r²SCAN with spin–orbit coupling gives SbCl5 (space group P63/mmc) a r2SCAN band gap with spin-orbit coupling of 1.93 eV.
r²SCAN with spin–orbit coupling gives BaGa2Te4 (space group P4/nbm) a r2SCAN band gap with spin-orbit coupling of 0.57 eV.
r²SCAN with spin–orbit coupling predicts that ZnO (space group P63mc) has a r2SCAN band gap with spin-orbit coupling of 1.13 eV. Experimentally, ZnO (phase not stated) has a band gap of 3.2 eV (near room temperature).
r²SCAN with spin–orbit coupling predicts that beta-magnesium diphosphate (space group C2/m) has a r2SCAN band gap with spin-orbit coupling of 6.33 eV.
r²SCAN with spin–orbit coupling gives Rb3K3Bi2 (space group P3m1) a r2SCAN band gap with spin-orbit coupling of 0.00 eV.
r²SCAN with spin–orbit coupling predicts that BiInS3 (space group P21/m) has a r2SCAN band gap with spin-orbit coupling of 1.11 eV. Measurements on BiInS3 (Pnma) find a band gap of 1.3 eV (film, 500 nm, optical absorption).
r²SCAN with spin–orbit coupling predicts that C16H12BrFO2S (space group P-1) has a r2SCAN band gap with spin-orbit coupling of 3.55 eV.
r²SCAN with spin–orbit coupling predicts that HgCdSe2 (space group P3m1) has a r2SCAN band gap with spin-orbit coupling of 0.05 eV.
r²SCAN with spin–orbit coupling predicts that Bi2CoAlO6 (space group R3) has a r2SCAN band gap with spin-orbit coupling of 1.50 eV.
r²SCAN with spin–orbit coupling gives vanadium dioxyfluoride (space group P1) a r2SCAN band gap with spin-orbit coupling of 2.04 eV.
r²SCAN with spin–orbit coupling predicts that yttrium dioxymonocyanamide (space group P63/mmc) has a r2SCAN band gap with spin-orbit coupling of 4.35 eV.
r²SCAN with spin–orbit coupling predicts that KMoSbO6 (space group Ima2) has a r2SCAN band gap with spin-orbit coupling of 2.87 eV.
r²SCAN with spin–orbit coupling gives cadmium indium sulfide (space group Fd-3m) a r2SCAN band gap with spin-orbit coupling of 1.76 eV. In experiments on it, the band gap is 2.21 eV (300 K, indirect, reflectivity).
r²SCAN with spin–orbit coupling gives Cs4RbBr5 (space group I4/mmm) a r2SCAN band gap with spin-orbit coupling of 4.79 eV.
r²SCAN with spin–orbit coupling predicts that In2(CN2)3 (space group R-3c) has a r2SCAN band gap with spin-orbit coupling of 2.63 eV.
r²SCAN with spin–orbit coupling gives RbBa2LaTe4 (space group P2/m) a r2SCAN band gap with spin-orbit coupling of 1.06 eV.